O10Pb4Ti [P-1], start: HSE06 by G0W0@HSE06 → minimum direct energy gap E_g from HSE06-based G₀W₀ 1.61 eV, minimum direct gap minus fundamental gap (G0W0 on HSE06) 0.00 eV
AgCdCuSnTe4 [I-4], start: HSE06 by G0W0@HSE06 → minimum direct energy gap E_g from HSE06-based G₀W₀ 0.68 eV, minimum direct gap minus fundamental gap (G0W0 on HSE06) 0.00 eV
AgCdInSe3 [Cm], start: HSE06 by G0W0@HSE06 → minimum direct energy gap E_g from HSE06-based G₀W₀ 1.02 eV, minimum direct gap minus fundamental gap (G0W0 on HSE06) 0.00 eV
lead(IV) sulfide [I4/mcm], start: HSE06 by G0W0@HSE06 → minimum direct energy gap E_g from HSE06-based G₀W₀ 1.59 eV, minimum direct gap minus fundamental gap (G0W0 on HSE06) 0.85 eV
N3TaZr [Pnma], start: HSE06 by G0W0@HSE06 → minimum direct energy gap E_g from HSE06-based G₀W₀ 0.55 eV, minimum direct gap minus fundamental gap (G0W0 on HSE06) 0.00 eV
AgAs2In3Se2 [P-4m2], start: HSE06 by G0W0@HSE06 → minimum direct energy gap E_g from HSE06-based G₀W₀ 0.59 eV, minimum direct gap minus fundamental gap (G0W0 on HSE06) 0.00 eV
scandium(III) telluride [Fddd], start: HSE06 by G0W0@HSE06 → minimum direct energy gap E_g from HSE06-based G₀W₀ 1.06 eV, minimum direct gap minus fundamental gap (G0W0 on HSE06) 0.00 eV
tetraarsenic triselenide [Pnma], start: HSE06 by G0W0@HSE06 → minimum direct energy gap E_g from HSE06-based G₀W₀ 2.62 eV, minimum direct gap minus fundamental gap (G0W0 on HSE06) 0.00 eV
silver orthosilicate [P4_2/n], start: HSE06 by G0W0@HSE06 → minimum direct energy gap E_g from HSE06-based G₀W₀ 3.08 eV, minimum direct gap minus fundamental gap (G0W0 on HSE06) 0.35 eV
Ag2BeSnTe4 [I-42m], start: HSE06 by G0W0@HSE06 → minimum direct energy gap E_g from HSE06-based G₀W₀ 0.64 eV, minimum direct gap minus fundamental gap (G0W0 on HSE06) 0.02 eV
B20 RuGe [P213], start: HSE06 by G0W0@HSE06 → minimum direct energy gap E_g from HSE06-based G₀W₀ 0.57 eV, minimum direct gap minus fundamental gap (G0W0 on HSE06) 0.12 eV; vs experiment: band gap 0.15 eV (B20 cubic, ceramic, electrical resistivity)
TlSmF4 [Pnma], start: HSE06 by G0W0@HSE06 (remark: 4f levels left out) → minimum direct energy gap E_g from HSE06-based G₀W₀ 6.46 eV, minimum direct gap minus fundamental gap (G0W0 on HSE06) 0.00 eV
Cu2MgSiTe4 [I-42m], start: HSE06 by G0W0@HSE06 → minimum direct energy gap E_g from HSE06-based G₀W₀ 1.79 eV, minimum direct gap minus fundamental gap (G0W0 on HSE06) 0.04 eV
BiGa2P [I-42d], start: HSE06 by G0W0@HSE06 → minimum direct energy gap E_g from HSE06-based G₀W₀ 0.65 eV, minimum direct gap minus fundamental gap (G0W0 on HSE06) 0.00 eV
Sb4Te3Se3 [Cm], start: HSE06 by G0W0@HSE06 → minimum direct energy gap E_g from HSE06-based G₀W₀ 0.36 eV, minimum direct gap minus fundamental gap (G0W0 on HSE06) 0.00 eV
Ba3P4Zn2 [C2/m], start: HSE06 by G0W0@HSE06 → minimum direct energy gap E_g from HSE06-based G₀W₀ 0.64 eV, minimum direct gap minus fundamental gap (G0W0 on HSE06) 0.13 eV
AgAlSnSe4 [I-4], start: HSE06 by G0W0@HSE06 → minimum direct energy gap E_g from HSE06-based G₀W₀ 2.59 eV, minimum direct gap minus fundamental gap (G0W0 on HSE06) 0.00 eV